First-principles data

According to DFT-PBEsol, Cu2ZnGeSeS2Te (Cm) has an average volume per atom of 20.9 A^3/atom.
According to DFT-HSE06, CaGaAlSe2S2 (P21) (under biaxial strain of -0.8% in the (010) plane) has a calculated bandgap energy of 2.31 eV.
At the DFT-r2SCAN level, LaSF (lanthanum fluorosulfide) (R-3m) shows an average volume per atom of 23.3 A^3/atom. Measurements on LaSF (P4/nmm) find a volume of 18.96 Å³/atom (diffraction).
According to DFT-HSE06, FrBrCl (C2/m) (at p = 3 GPa) has a calculated direct gap Eg,dir of 3.195 eV.
According to DFT-HSE06, Nb2Pd3Pt3 (C222) has a K0 of 250 GPa.
At the DFT-HSE06 level, NbSi2C3 (Imm2) shows a DOS near EF (about ±0.2 eV) of 0.286 states/eV per atom, a GH of 92.60 GPa, an E_VRH of 243.1 GPa, a Poisson's ratio (Voigt–Reuss–Hill average) of 0.313, a vL (polycrystal) of 8.716 km s⁻¹ and a polycrystalline shear wave velocity of 4.549 km s⁻¹.
At the DFT (LDA) level, NiAlH6 (R-3) (remark: doubtful: it includes the strain energy of another functional's geometry) shows a formation energy from the elements of -0.03 eV/atom.
According to DFT-HSE06, Be2SnGeP4 (I-4) has a calculated direct gap Eg,dir of 1.830 eV.
According to HSEsol, Pt3Ag (C2/m) has a calculated bandgap energy of 0.00 eV.
At the r²SCAN+D3(BJ) level, ZnIn2ZrN4 (I-4) shows a formation energy from the elements of -0.57 eV/atom.
According to PBEsol+DMFT, Fe6PbSi (P4/mmm) has a largest screened d-shell local moment in the paramagnetic phase of 2.371 μ_B and a maximum short-time (τ = 0) d-shell moment of 2.611 μ_B.
According to DFT-r2SCAN, TaPtCu4 (F-43m) has a ρ(300 K) of 47.5 μΩ-cm.
According to DFT-PBEsol, vacancy-ordered double perovskite Rb2WCl6 (Fm-3m) (remark: doubtful) has a ρ(300 K) of 92.0 μΩ-cm.
At the DFT-r2SCAN level, RaSr2Se3 (P-3m1) shows an average volume per atom of 33.8 A^3/atom.
According to DFT-PBEsol, BaCaZnAs2 (Cmc21) has a direction-averaged hole mass mh (harmonic mean) of 0.249 m₀ and a frequency of the highest optical mode at Γ in the computed cell of 247.2 1/cm.
According to DFT-r2SCAN, KTe (dipotassium ditelluride) (Pbam) has a GH of 9.59 GPa, an E_VRH of 24.09 GPa, a Poisson's ratio (Voigt–Reuss–Hill average) of 0.256, a vL (polycrystal) of 2.761 km s⁻¹ and a polycrystalline shear wave velocity of 1.581 km s⁻¹.
At the DFT-PBEsol level, Mn3CoNi2 (Pmmm) (remark: not the ground state) shows a DOS near EF (about ±0.2 eV) of 1.332 states/eV per atom, a DOS spin polarization near EF of 36.67 %, a GH of 141.0 GPa, an E_VRH of 352.2 GPa, a maximum site-projected spin moment of 1.642 μ_B and a Poisson's ratio (Voigt–Reuss–Hill average) of 0.249.
At the DFT-r2SCAN level, ZrHf3N4 (I4/mmm) (on the lattice of ZrTi3N4) shows an average distance from each atom to its closest neighbor of 2.154 Å and an average nearest-neighbor distance at the 6-coordinate Hf site of 2.167 Å.
At the SevenNet-0 (machine-learned potential) level, Cs3Br2I (P-3m1) shows a K0 of 11 GPa.
According to r²SCAN+D3(BJ)-ATM, double perovskite Ba2ScTaO6 (Fm-3m) has a formation energy from the elements of -3.55 eV/atom.
According to DFT-r2SCAN, NbGa (P21/m) has an average volume per atom of 16.5 A^3/atom.
According to revTPSS, VW (P4/nmm) has an average volume per atom of 14.4 A^3/atom.
According to DFT-r2SCAN, rock-salt niobium carbide (Fm-3m) ([111] axis strained uniaxially by +2.25%) has an average volume per atom of 11.4 A^3/atom. When unstrained NbC (Fm-3m) is measured, the volume is 11.16 Å³/atom (diffraction).
At the SCAN level, ZrPtGe (P-6m2) (remark: doubtful: it includes the strain energy of another functional's geometry) shows a formation energy from the elements of -1.17 eV/atom.